Calculated properties

| compound | symmetry | system | method | remark | result | observed |
|---|---|---|---|---|---|---|
| Li2Nb2Se3S | P3m1 | +1.5% uniaxial strain along [11-20] | LAK | - | calculated smallest direct gap 1.209 eV | - |
| barium titanium niobium oxide Ba2TiNbO6 | Fm-3m | at 2 GPa | PBEsol | - | electron-phonon coupling constant λ 0.175; electrons' mean free path at 300 K 14.95 nm | - |
| lanthanum nitride La3N2 | R-3m | - | rVV10 | - | density of states within about 0.2 eV of the Fermi level 0.759 states/eV per atom; shear modulus (Hill average) 11.96 GPa; Young's modulus (Hill average) 33.47 GPa; elastic constant C11 113.9 GPa; elastic constant C12 46.94 GPa; elastic constant C13 22.47 GPa | - |
| KTlS3 | Cmc21 | - | LDA | - | electron effective mass 0.36 m_e | - |
| VGeO4 | I-4 | -3% uniaxial strain along [001] | LDA | - | density of states within about 0.2 eV of the Fermi level 0.566 states/eV per atom; spin polarisation near the Fermi level 99.65 %; largest spin moment on one atom 0.874 μB | - |
| In-Ni-Sn compound InNiSn | F-43m | - | TM | - | formation energy -0.26 eV/atom | - |
| lanthanum cobalt nickel oxide La2CoNiO6 | R-3 | - | r2SCAN | - | volume 11.3 Å³/atom | - |
| HgNa2SiSe4 | I-42m | - | PBEsol | doubtful | static dielectric constant 11.0 | - |
| Ga4NPAs2 | I-4 | - | r2SCAN | - | volume 18.7 Å³/atom | - |
| Hf-Zr compound HfZr2 | P6/mmm | - | PBEsol | - | resistivity at 300 K 29.5 μΩ cm | - |
| tantalum vanadium carbide TaV2C3 | P-6m2 | - | r2SCAN | - | density of states within about 0.4 eV of the Fermi level 0.453 states/eV per atom; spin polarisation near the Fermi level 12.99 %; largest spin moment on one atom 0.780 μB | - |
| barium lanthanum ruthenium oxide Ba2LaRuO6 | R-3 | +2% uniaxial strain along [0001], other dimensions held | r2SCAN | not the ground state | magnetic moment 0.30 μB/atom | - |
| magnesium copper sulfide MgCu2S2 | R-3m | - | PBEsol | - | volume 15.5 Å³/atom | - |
| lanthanum selenide La2Se3 | R-3c | - | PET-OMAD-S (machine-learned potential) | - | volume 32.8 Å³/atom | - |
| indium manganese vanadium fluoride InMnVF6 | P312 | - | PBEsol | - | volume 16.5 Å³/atom | - |
| Al3NP2 | P63mc | - | PET-OMAD-S (machine-learned potential) | - | volume 16.8 Å³/atom | - |
| Hf-Ag-Cu compound Hf2AgCu | P4mm | - | HSE06 | - | bulk modulus 122 GPa | - |
| trigonal Se | - | +1.6% biaxial strain in the (11-20) plane | r2SCAN+D3(BJ) | - | volume 27.3 Å³/atom | unstrained Se (P3121): volume = 26.10 Å³/atom (diffraction) |
| lutetium scandium gold oxide LuScAu2O6 | P2/m | +4.5% biaxial strain in the (100) plane, other dimensions held | r2SCAN | - | lowest optical phonon at the zone centre (negative if imaginary) -30.50 cm⁻¹ | - |
| Co3NiAl8 | Pm-3m | - | r2SCAN | - | density 4.219 g/cm³; mean distance to the nearest neighbour 2.431 Å; lattice constant a 5.621 Å; mean distance from Co to its 8 nearest neighbours 2.429 Å; mean distance from Ni to its 8 nearest neighbours 2.450 Å | - |
| cobalt aluminum germanide Co2AlGe2 | P-3m1 | - | r2SCAN | - | lowest optical phonon at the zone centre (negative if imaginary) 150.1 cm⁻¹ | - |
| anti-La2O3-type Mg3N2 | - | - | HSE06 | - | lowest optical phonon at the zone centre (negative if imaginary) 211.4 cm⁻¹ | - |
| MnGa | P213 | at 15 GPa | PBEsol | - | magnetic moment 0.81 μB/atom | - |
| La-Cu-In compound LaCu2In3 | P6/mmm | - | r2SCAN | - | lowest optical phonon at the zone centre (negative if imaginary) 36.99 cm⁻¹ | - |
| hafnium telluride HfTe | P6_3mc | - | PBEsol | - | calculated band gap 0.00 eV | - |
| cesium rubidium gold phosphide Cs3RbAu2P2 | Pm | -1.5% biaxial strain in the (001) plane | PBEsol | doubtful | static dielectric constant 14.1 | - |
| Ca2Cs4Te3S | Cm | +3% shear strain between [001] and [010] | LDA | - | energy relative to the unstrained cell 0.213 meV/atom; shear stress 0.102 GPa | - |
| CaZrPt2 | P4/mmm | - | PBEsol | - | volume 19.8 Å³/atom | - |
| hafnium oxide HfO2 | P4_2/nmc | +1.2% biaxial strain in the (100) plane | PBEsol | - | volume 11.1 Å³/atom | unstrained HfO2 (P21/c): volume = 11.53 Å³/atom (diffraction) |
| ZrWO4 | Cmmm | - | r2SCAN | - | density 7.750 g/cm³; mean distance to the nearest neighbour 2.024 Å; lattice constant a 6.779 Å; lattice constant b 6.936 Å; lattice constant c 3.090 Å; mean distance from the Zr site to its 6 nearest neighbours 2.099 Å | - |
| ZnSnSbBi | R3m | - | HISS+SOC | - | density of states within about 0.2 eV of the Fermi level 0.118 states/eV per atom | - |
| ZrInGa2 | I-4m2 | - | HSE06 | - | elastic constant C13 44.54 GPa; elastic constant C33 186.9 GPa; elastic constant C44 71.83 GPa; Poisson's ratio (Hill average) 0.215; longitudinal speed of sound in a polycrystal 5.057 km/s; transverse speed of sound in a polycrystal 3.048 km/s | - |